Calculated properties

1. Ni₄TiHf₃Ge₄ (space group I4̄2m, #121): DFT-r2SCAN heat of formation -0.78 eV atom⁻¹
2. ZnTeO₄ (space group P2/c, #13): DFT-r2SCAN D_calc 6.38 g/cm3, energy relative to the most stable decomposition products -19 meV atom⁻¹, cohesion energy 3.77 eV atom⁻¹
3. ordered Cd₀.₂₅Zn₀.₇₅Se (space group I4̄2m, #121): r²SCAN+rVV10 net magnetization 0.00 μB per atom
4. ScNaSi (space group P4/nmm, #129): DFT-HSE06 calculated bandgap 0.99 eV
5. alpha-germanium selenide: HSE06+D3 frequency of the highest optical mode at Γ calculated with the HSE06 hybrid functional, neglecting LO–TO splitting 239 cm⁻¹, strongest IR line intensity normalized to the sum of all IR intensities, calculated with HSE06 40 %, maximum IR mode intensity calculated with HSE06 250 km/mol per formula unit, volume-normalized sum of all IR mode intensities calculated with HSE06 13.61 km/mol per Å³, wavenumber of the most intense infrared band calculated with HSE06 165 cm⁻¹; vs measured: GeSe (gamma, hexagonal layered, P63mc): highest zone-centre phonon = 269 cm⁻¹ (Raman spectroscopy)
6. Lu₂W₃O₁₂ (lutetium tungstate) (space group R3̄c, #167): DFT-HSE06 calculated direct gap E_g^dir 6.26 eV
7. ZnGe₂B₁₂ (space group Pnma, #62): r²SCAN+rVV10 net magnetization 0.00 μB per atom
8. NbTaO₃F₃ (space group Cc, #9): DFT-r2SCAN transport spin polarization (negative if minority spins dominate) 0.00 %, smallest principal value of the plasma frequency tensor 2.07 eV, maximum plasma frequency over all directions 2.95 eV, bulk resistivity times mean free path, ρ_0λ 34.0 10⁻¹⁶ Ω m², (ρλ)_min (best transport axis) 21.8 10⁻¹⁶ Ω m², ρλ figure of merit along the least favorable axis 49.1 10⁻¹⁶ Ω m²
9. BSb₃N (space group P3̄, #147): DFT-r2SCAN mean interband contribution to Im ε between 800 and 2500 nm 37.8, ⟨σ_abs⟩/V over the 700–1350 nm band for a small sphere in H₂O 3.2 μm² per μm³, ⟨σ_abs⟩/V over the 400–700 nm band for a small sphere in H₂O 9.8 μm² per μm³
10. Ga₂RuLi₄ (space group R3̄m, #166): r²SCAN, Reuss's bound at 300 K bulk modulus (Reuss bound) at room temperature calculated with r²SCAN 23.7 GPa
11. pyrophanite (MnTiO3) (space group R-3): r²SCAN+U heat of formation -2.84 eV atom⁻¹; vs measured: formation enthalpy = -1359 kJ/mol (298 K, Kubaschewski's thermochemical tables)
12. TaZrN₃ (space group R3̄, #148): HSE06+D3 net magnetization 0.00 μB per atom
13. low-temperature monoclinic BaBiO3 (space group P21/c): DFT-r2SCAN net magnetization 0.00 μB per atom
14. V₆SnO₁₂ (space group R3̄, #148): DFT-r2SCAN second-highest principal plasma energy divided by the highest 1, solar absorptivity of a planar surface 81 %, visible light transmission (VLT) at 10 nm film thickness 83 %, plasmonic quality factor −ε_1/ε_2 at 633 nm 0.00, reflectance at 633 nm 15 %, reflectance difference between polarizations at 633 nm 2 points
15. AuSbTe (space group P1̄, #2): Boltzmann equation in r²SCAN+rVV10 (remark: without scattering by electrons; metallic, and in good metals electrons carry most of the heat; the lattice part leaves out scattering by electrons, so may be too high) ratio of largest to smallest principal lattice thermal conductivity at room temperature from the phonon Boltzmann equation at the r²SCAN level 3.87, lowest principal lattice thermal conductivity at room temperature from the phonon Boltzmann equation with r2SCAN force constants 1.26 W/(m K), orientation-averaged phonon thermal conductivity at room temperature from r²SCAN Boltzmann transport calculations 2.98 W/(m K)
16. MnGe7O16 (space group Immm): DFT-HSE06 calculated bandgap 3.31 eV